Computed values

Na2InBiI6 (#146), (0001)-plane biaxial strain: -0.5% by r2SCAN (remark: doubtful) => electron effective mass 0.61 m_e
Bi2Sb2SeTe5 (#8) by LDA => calculated band gap 0.24 eV
Ti2Ag2ZnF14 (C2/m), on the lattice of Zr2Ag2ZnF14 by r2SCAN => calculated band gap 0.23 eV
MnFe2Al3 (#123) by SevenNet-l3i5 (machine-learned potential) => shear modulus (Hill average) 92.72 GPa, Young's modulus (Hill average) 227.8 GPa, elastic constant C11 243.8 GPa, elastic constant C12 110.1 GPa, elastic constant C13 98.10 GPa, elastic constant C33 177.9 GPa
La2NAs (#129) by r2SCAN => density 6.100 g/cm³, mean distance to the nearest neighbour 2.567 Å, lattice constant a 4.670 Å, lattice constant c 9.155 Å, mean distance from the As site to its 14 nearest neighbours 3.566 Å
Pb3Be3S2Se4 (#8), [010] axis strained uniaxially by +0.75% by PET-OMAD-S (machine-learned potential) => energy relative to the unstrained cell 0.227 meV/atom, uniaxial stress, positive in tension 0.419 GPa
Co2Pt (#12), 90° spin spiral by PBEsol => magnetic moment 0.00 μB/atom
MnFe2PdNi2 (#47), pressure: 3 GPa by PBEsol+DMFT => largest lasting moment of a d shell in the paramagnet 3.032 μB, largest instantaneous moment of a d shell 3.330 μB
In2MoWN6 (#146) by PET-OMat-S (machine-learned potential) (remark: without LO-TO splitting) => highest zone-center phonon 890 cm-1
GaAl5As6 (#25) by PBEsol => lattice constant a 4.019 Å, lattice constant b 12.06 Å, lattice constant c 5.668 Å, density 3.955 g/cm³, mean distance to the nearest neighbour 2.458 Å, shortest distance from Al to its first shell of neighbours 2.458 Å
Mn2AlB2 MAB phase, UUD spin structure by LDA => density of states within about 0.4 eV of the Fermi level 0.617 states/eV per atom, largest spin moment on one atom 0.001 μB, energy relative to the parallel start 0.000 meV per Mn atom, spin polarisation near the Fermi level 5.75 % [measured: Mn2AlB2 (Cmmm): ordered moment 0.71 μB (for Mn, 1.6 K, neutron powder diffraction)]
ZrSn5N8 (R-3m) by AM05 => volume 13.3 Å³/atom
Ga7AlSe5S3 (#156), (0001)-plane biaxial strain: +2.25% by rev-vdW-DF2 => volume 24.5 Å³/atom
MgHg3S4 (#160) by r2SCAN+D3(BJ) => calculated smallest direct gap 0.351 eV
Fe3CoNi12 (#123) by r2SCAN => elastic constant C13 165.0 GPa, elastic constant C33 306.9 GPa, elastic constant C44 145.0 GPa, largest spin moment on one atom 3.214 μB, Poisson's ratio (Hill average) 0.290, longitudinal speed of sound in a polycrystal 6.275 km/s
NaHS (#39), same cell size and shape as AgHS by LDA => hole mass (harmonic mean over directions) 1.020 m_e
V6Ni3Pt (#38) by PBEsol => density of states within about 0.2 eV of the Fermi level 0.976 states/eV per atom
AgTeS2 (#31), pressure: 2 GPa by HSE06 => calculated band gap 0.00 eV
Sr3Ni2O5 (#65) by BEEF-vdW (remark: doubtful: it includes the strain energy of another functional's geometry) => formation energy -1.99 eV/atom
WTiS2Se2 (#187), (0001)-plane biaxial strain: -2.4% by GFN1-xTB (tight binding) (remark: doubtful: it relaxed to a cell whose proportions differ from the given one's by over 8%) => volume 17.0 Å³/atom
Al5MoRh4 (P4/mmm), on the lattice of Ti5MoRh4 by PET-OMat-S (machine-learned potential) => elastic constant C11 132.5 GPa, elastic constant C12 134.4 GPa, elastic constant C13 87.25 GPa, elastic constant C33 226.9 GPa, elastic constant C44 72.80 GPa
RuF2Cl2 (#65) by LDA (remark: not the ground state) => volume 15.9 Å³/atom
InCuSe (R-3m) by LDA (VWN) (remark: doubtful: the k-mesh, or the interpolation on it, may be too coarse) => density of states within about 0.4 eV of the Fermi level 0.399 states/eV per atom
Mn4Co8ZnIn3 (#221), (110)-plane biaxial strain: +0.5% by PBEsol => density of states within about 0.4 eV of the Fermi level 1.028 states/eV per atom, spin polarisation near the Fermi level 23.09 %, largest spin moment on one atom 3.193 μB, energy relative to the unstrained cell 0.701 meV/atom, mean in-plane stress, positive in tension 1.723 GPa
Sc4Te3S4 (#12), same cell size and shape as Y4Te3S4 by r2SCAN (remark: doubtful: a control may not isolate what it is meant to, or may not be quite as described) => calculated band gap 0.97 eV
ZrTaCrC (#187) by r2SCAN => lattice constant a 3.043 Å, lattice constant c 14.84 Å, density 9.383 g/cm³, mean distance to the nearest neighbour 2.324 Å
Pd7Ge4 (#44) by MACE-MPA-0 (machine-learned potential) => lowest optical phonon at the zone centre (negative if imaginary) 49.89 cm⁻¹
CaLaPt2Ni6B2 (#191), (0001)-plane biaxial strain: +2% by WC => calculated band gap 0.00 eV
LaIrSiP (#129) by r2SCAN => formation energy -1.31 eV/atom
Zr4AsP3 (Pm-3m) by HSE12s => calculated band gap 0.00 eV
Ga5AlP2Sb4 (#5), (001)-plane biaxial strain: -0.8% by r2SCAN => calculated band gap 0.93 eV
Co4FeVS8 (R3m) by HSE06 => density of states within about 0.4 eV of the Fermi level 0.345 states/eV per atom